Simulation summary

Within vdW-DF-cx, Au2MgSiS4 in Pmn21, orthorhombic (remark: doubtful: it includes the strain energy of another functional's geometry) is found to have a formation energy of -0.6 eV/atom. MnP-type ZrTe in Pnma was studied in r2SCAN, where its formation energy equals -1.0 eV/atom. InAl3AsBi3 in R3m was studied in HSE06 (remark: doubtful: it includes the strain energy of another functional's geometry), where its formation energy equals -0.1 eV/atom. ZrPdGeSi in Pmn21, orthorhombic was studied in AM05, where its formation energy equals -0.7 eV/atom. Na4HgP2 in R-3m, rhombohedral was studied in PBEsol, where its formation energy equals -0.3 eV/atom. Ba4Sr2Te5S in Cm, monoclinic was studied in HSE06, where its formation energy equals -2.0 eV/atom. Within PET-OMAD-S (machine-learned potential), YAuSe2 in C2/m, monoclinic is found to have a formation energy of -1.1 eV/atom. Within r2SCAN, Ga5AlPSb5 in P3m1, trigonal is found to have a formation energy of -0.2 eV/atom. HgTl2Cl2 in I4/mmm, tetragonal was studied in r2SCAN, where its formation energy equals -0.8 eV/atom. ordered Hf0.5Zr0.5Au4 in P4/m, tetragonal was studied in HSE06, where its formation energy equals -0.4 eV/atom. Mg2AgAlS4 in I-42m, tetragonal was studied in PET-OMAD-S+D3(BJ) (machine-learned potential), where its formation energy equals -1.2 eV/atom. Within r2SCAN+D3(BJ)-ATM, SiBiTe3 in R-3 is found to have a formation energy of -0.2 eV/atom. Hg2MgTe3 in Imm2, orthorhombic was studied in r2SCAN+SOC (remark: doubtful: it includes the strain energy of another functional's geometry), where its formation energy equals -0.5 eV/atom. ordered MgS0.6Se0.4 in Cm, monoclinic was studied in vdW-DF2, where its formation energy equals -1.6 eV/atom. MgHfIrAl in F-43m was studied in PBEsol, where its formation energy equals -0.6 eV/atom. Within PBEsol, InB3AsSb3 in P3m1, trigonal is found to have a formation energy of 0.3 eV/atom. Within PBEsol, MnCdZnO3 in P-3m1, trigonal (remark: not the ground state) is found to have a formation energy of -1.2 eV/atom. HfZrRu2P2 in P-4m2, tetragonal was studied in r2SCAN, where its formation energy equals -0.7 eV/atom. Within PET-MAD-S 1.6+D3(BJ) (machine-learned potential), 4H-SnS2 is found to have a formation energy of -0.6 eV/atom. As measured, SnS2 (P-3m1) has a formation enthalpy of -167.4 kJ/mol (298 K). TiTe in P-6m2, hexagonal was studied in revTPSS, where its formation energy equals -0.7 eV/atom. CaPdGa2Si in Imm2, orthorhombic was studied in r2SCAN, where its formation energy equals -0.6 eV/atom. Within PET-OMat-S (machine-learned potential), Al3Zr in P4/mmm is found to have a formation energy of -0.2 eV/atom. Experiment gives Al3Zr (D023 tetragonal (tI16), I4/mmm) a formation enthalpy of -206.4 kJ/mol (298 K, solution calorimetry in liquid Al). PtCu in P4/nmm, tetragonal was studied in PBEsol, where its formation energy equals -0.1 eV/atom. Within r2SCAN, Au4SnSb in P4mm, tetragonal (remark: doubtful: it relaxed to a cell whose proportions differ from the given one's by over 8%) is found to have a formation energy of 0.0 eV/atom. ordered Sn0.1Si0.3Ge0.6 in Cm, monoclinic was studied in r2SCAN-L (remark: doubtful: it includes the strain energy of another functional's geometry), where its formation energy equals 0.0 eV/atom. ordered PtSe1.5Te0.5 in P3m1, trigonal was studied in BEEF-vdW, where its formation energy equals -0.3 eV/atom. Within r2SCAN, ordered Si0.5Ge0.5 in P-6m2, hexagonal is found to have a formation energy of 0.0 eV/atom. K2SnH6 in Fm-3m, cubic was studied in PBEsol, where its formation energy equals 0.0 eV/atom. Within PBEsol, Cs2MgI3Br in Immm is found to have a formation energy of -1.6 eV/atom. Within HSE06, Rb2ZnSnTe4 in I-42m is found to have a formation energy of -0.8 eV/atom. Sr2AgSi in Amm2 was studied in MACE-MPA-0 (machine-learned potential) (remark: doubtful: it relaxed to a cell whose proportions differ from the given one's by over 8%), where its formation energy equals -0.3 eV/atom. Within rSCAN, Zr3TiO in Pm-3m, cubic (remark: doubtful: it includes the strain energy of another functional's geometry) is found to have a formation energy of -1.2 eV/atom.